DFT results

r²SCAN+D3 predicts that the erbium vanadium oxide ErVO₄ (I4₁/amd) has a unit-cell edge length a of 7.040 Å and a c of 6.222 Å. Experimentally, it has a = 7.103, c = 6.305 Å (zircon).
DFT-PBE predicts that defect chalcopyrite CdIn₂Te₄ has a unit-cell edge length a of 6.409 Å and a c of 12.699 Å. In experiments on it, a = 6.23 Å (thiogallate, x-ray powder diffraction).
PBE0 predicts that rutile-type RuO₂ has a unit-cell edge length a of 4.497 Å and a c of 3.098 Å. As measured, RuO2 (P42/mnm) has a = 4.497, c = 3.105 Å (rutile).
HSE06+D3 predicts that K₂Si₂O₅ (Cc) has a unit-cell edge length a of 16.109 Å, a lattice parameter b of 11.188 Å, a c of 9.833 Å and an angle β between lattice vectors a and c of 115.71 degrees.
revPBE gives spinel Sn₃N₄ a unit-cell edge length a of 9.183 Å. Experiment gives it a = 9.037 Å (powder, neutron diffraction).
r²SCAN+rVV10 predicts that perovskite NdScO₃ has a unit-cell edge length a of 5.785 Å, a lattice parameter b of 7.993 Å and a c of 5.565 Å. Experiment gives it a = 5.777, b = 8.007, c = 5.581 Å (diffraction, on the paper's own axes).
DFT-HSE06 gives LiCrGe₂O₆ (P2₁/c) a unit-cell edge length a of 9.521 Å, a lattice parameter b of 8.747 Å, a c of 5.362 Å and an angle β between lattice vectors a and c of 102.91 degrees. As measured, it has a = 9.792, b = 8.715, c = 5.335 Å (monoclinic pyroxene, low-temperature, 2 K, neutron powder diffraction, on the paper's own axes).
LAK gives CdI2-type MgI2 (P-3m1) a unit-cell edge length a of 4.223 Å and a c of 7.014 Å. As measured, MgI2 (P-3m1) has a = 4.148, c = 6.894 Å (hexagonal).